DFT results

| formula | space group | system | lab value | method | result |
|---|---|---|---|---|---|
| TiRh2Al | Fm-3m | on the lattice of TiCo2Al | - | TM | density of states within about 0.2 eV of the Fermi energy 0.675 states/eV per atom; average Fermi velocity 3.170 10⁵ m/s |
| Ni | Fm-3m | +1.5% uniaxial strain along [111], other dimensions held | unstrained Ni (Fm-3m): ordered moment 0.62 μB (for Ni, neutron scattering) | r²SCAN+SOC | density of states within about 0.2 eV of the Fermi energy 1.308 states/eV per atom; maximum atom-resolved spin moment 0.741 Bohr magnetons; magnitude of the largest atomic orbital magnetic moment 0.050 Bohr magnetons |